DFT results

PbSb2Te4 [R-3m, #166]; r2SCAN+rVV10; B/G 1.50; longitudinal speed of sound 3.00 km s⁻¹; S-wave velocity V_S 1.78 km s⁻¹; average elastic wave velocity v_m 1.98 km s⁻¹; Debye temperature 183 K; glass limit of κ_lat 0.35 W/(m·K)
TiSe2 [R-3m, #166]; r2SCAN+rVV10 (remark: metallic, and in good metals electrons carry most of the heat); B/G 1.99; longitudinal speed of sound 3.39 km s⁻¹; S-wave velocity V_S 1.86 km s⁻¹; average elastic wave velocity v_m 2.07 km s⁻¹; Debye temperature 218 K; glass limit of κ_lat 0.49 W/(m·K); vs experiment: TiSe2 (hexagonal layered, charge density wave state, P-3m1): Debye temperature = 251 K (powder, calorimetric, heat capacity)
Pt4AuZn [P4/mmm, #123]; r2SCAN (remark: metallic, and in good metals electrons carry most of the heat); B/G 3.78; longitudinal speed of sound 4.00 km s⁻¹; S-wave velocity V_S 1.77 km s⁻¹; average elastic wave velocity v_m 2.00 km s⁻¹; Debye temperature 240 K; glass limit of κ_lat 0.68 W/(m·K)
Sr2Au4Ge3As [P-4m2, #115]; r2SCAN (remark: metallic, and in good metals electrons carry most of the heat); B/G 3.45; longitudinal speed of sound 3.42 km s⁻¹; S-wave velocity V_S 1.57 km s⁻¹; average elastic wave velocity v_m 1.77 km s⁻¹; Debye temperature 188 K; glass limit of κ_lat 0.47 W/(m·K)